DFT results

compound	symmetry	case	experiment	functional	result
wurtzite GaN	P63mc	(10-10) surface, 8.3 Å film	electron affinity 4.06 eV ((10-10) face, scanning tunnelling spectroscopy in vacuum)	WC	CBM depth below vacuum 4.39 eV
SnHfS4	No. 88	(110) slab, film 4.4 angstroms in thickness	-	PBE	surface energy per unit area 0.13 J m⁻²
fluorite-type In2Au	-	neutral gold vacancy, 24-atom simulation cell	-	PBEsol	mean radial displacement of the defect's first coordination shell (positive outward) -0.137 Å; max. displacement of host atoms 0.137 Å
ZnCl2	I-42d	(110) surface, 9.7 Å film	-	PBEsol	ionization potential 7.64 eV